{"compound": "Pd3Ag2S", "space_group": "P4132", "system": "(211) surface", "method": "r2SCAN meta-GGA", "ΔE_ads of undissociated H2 at the r²SCAN level [eV]": -0.66}
{"compound": "CaLaGe3", "space_group": "No. 63", "method": "r2SCAN meta-GGA", "net magnetic moment μ [μ_B/atom]": 0.00}
{"compound": "VNi2Pd4Pt3", "space_group": "P4/mmm", "method": "r2SCAN meta-GGA", "ΔHf [eV/atom]": -0.21}
{"compound": "LaNi2Si2", "space_group": "No. 139", "system": "(001) surface plane, no spin", "method": "r2SCAN meta-GGA", "surface energy [J/m2]": 1.51}
{"compound": "CaZrNi4", "space_group": "No. 216", "method": "r2SCAN meta-GGA", "density ρ [g/cm3]": 7.14, "energy above the lowest-energy combination of other phases [meV atom⁻¹]": 103, "crystal binding energy relative to isolated atoms [eV/atom]": 4.62, "DOS(EF) [per eV per atom]": 0.39}
{"compound": "TiNiSi-type ScRuSi", "method": "DFT (PBEsol)", "density ρ [g/cm3]": 6.15, "DOS(EF) [per eV per atom]": 0.84}
{"compound": "CaP3O8F", "space_group": "No. 4", "method": "PBEsol ΔSCF", "Stokes shift of the Ce³⁺ emission [eV]": 0.13}
{"compound": "LaAl2Si2", "space_group": "No. 164", "system": "(11-20) surface plane", "method": "r2SCAN meta-GGA", "surface energy [J/m2]": 1.07}
{"compound": "LaNiGe", "space_group": "No. 129", "method": "r2SCAN meta-GGA", "volume per atom [Å3/atom]": 21.0}
{"compound": "Ba2RhAg", "space_group": "No. 38", "method": "r2SCAN meta-GGA", "ΔHf [eV/atom]": -0.20}
{"compound": "SiGeO4 with the STF topology at 320 K and 2 bar", "method": "PBE-D3(BJ)", "E_rel (referenced to the quartz form) [kJ/mol per T]": 17.8}
{"compound": "ScOs (B2) evaluated at 0 on the Os-richness scale", "method": "Our DFT code (PBE, five facets)", "average WF [eV]": 2.84, "surface stress (mean) [N/m]": -0.195}
{"compound": "OsIr", "space_group": "Pmma", "system": "(101) surface", "method": "r2SCAN meta-GGA", "surface energy [J/m2]": 3.24}
{"compound": "hcp rhodium", "method": "DFT (PBE)", "ΔHf [eV/atom]": 0.04}
{"compound": "Pb3(BO3)2", "space_group": "No. 12", "system": "(001) surface plane", "method": "band alignment (HSE06, as a correction to r2SCAN+rVV10)", "minimum band offset relative to CdTe (HSE06) [eV]": -0.05, "HSE06 CBO vs. CdTe at the lowest-energy facet [eV]": 2.2, "HSE06 valence band offset (hole barrier) from CdTe at the most stable surface [eV]": -0.05}
{"compound": "Cs3YBi2", "space_group": "Ibam", "method": "r2SCAN+rVV10", "density ρ [g/cm3]": 4.89, "energy above the lowest-energy combination of other phases [meV atom⁻¹]": 10, "crystal binding energy relative to isolated atoms [eV/atom]": 2.69}
{"compound": "AgBi2O6", "space_group": "No. 14", "method": "r2SCAN meta-GGA", "calculated VBM–CBM gap [eV]": 0.00}
{"compound": "CsBa2Pb3F11", "space_group": "No. 8", "method": "r2SCAN meta-GGA", "ΔHf [eV/atom]": -3.15}
{"compound": "Cu3I2Br", "space_group": "No. 44", "method": "r2SCAN meta-GGA", "ΔHf [eV/atom]": -0.23}
{"compound": "CeNi2Ge2", "space_group": "No. 129", "system": "no spin", "method": "r2SCAN meta-GGA", "density ρ [g/cm3]": 8.27, "crystal binding energy relative to isolated atoms [eV/atom]": 4.90, "DOS(EF) [per eV per atom]": 0.757}
{"compound": "crystal of GaSb grown at anion share 1 and a temperature of 600 °C, with beryllium doping of 10^20.3 per cm³", "method": "VASP (PBEsol)", "log₁₀ of the free-hole density nh in cm⁻³": 20.30, "supersaturation Δμ [eV]": -0.122}
{"compound": "In4As2PSb deformed to +0.6% strain", "method": "DFT (PBEsol)", "ΔEf relative to the binaries [meV atom⁻¹]": 27.5}
{"compound": "Zr3S4", "space_group": "No. 139", "method": "r2SCAN+rVV10", "density ρ [g/cm3]": 4.93, "energy above the lowest-energy combination of other phases [meV atom⁻¹]": 73, "crystal binding energy relative to isolated atoms [eV/atom]": 6.14, "DOS(EF) [per eV per atom]": 0.33}
{"compound": "LiMgF3", "space_group": "No. 161", "method": "r2SCAN meta-GGA", "calculated minimum direct band gap [eV]": 8.75}
{"compound": "chalcopyrite copper gallium sulfide", "system": "(110) surface plane", "method": "r2SCAN meta-GGA", "IP [eV]": 5.50}
{"compound": "Gd2Fe2I", "space_group": "No. 187", "method": "r2SCAN meta-GGA", "ΔHf [eV/atom]": -0.44}
{"compound": "YZr4Si3", "space_group": "No. 63", "method": "r2SCAN meta-GGA", "energy above the lowest-energy combination of other phases [meV atom⁻¹]": 44, "DOS(EF) [per eV per atom]": 0.42}
{"compound": "bromine on the (111) silicon face of zinc-blende SiC with −2.05% applied strain", "method": "DFT (PBEsol)", "grafting energy [eV per site]": 0.334}
{"compound": "KBi2CuS4", "space_group": "No. 160", "method": "r2SCAN meta-GGA", "density ρ [g/cm3]": 5.50, "energy above the lowest-energy combination of other phases [meV atom⁻¹]": 39, "crystal binding energy relative to isolated atoms [eV/atom]": 3.25}
{"compound": "TlScF6", "space_group": "R-3", "method": "r2SCAN+rVV10", "net magnetic moment μ [μ_B/atom]": 0.00}
{"compound": "barium monosilicide", "space_group": "No. 63", "system": "no spin", "method": "r2SCAN+rVV10", "volume per atom [Å3/atom]": 31.1, "lab value": "BaSi (Cmcm): volume = 30.97 Å³/atom (diffraction)"}
{"compound": "RaSeS", "space_group": "No. 123", "system": "(001) surface plane", "method": "r2SCAN+rVV10", "surface energy [J/m2]": 0.17}